Calculated properties

Au5 La1 (space group #123) | PET-OMAD-S (machine-learned potential) | average volume per atom 19.8 Å3/atom
Sb2O5 (space group Fdd2), -2% biaxial strain in the (001) plane | DFT-PBEsol | average volume per atom 14.3 Å3/atom; vs measured: unstrained Sb2O5 (C2/c): volume = 11.37 Å³/atom (diffraction)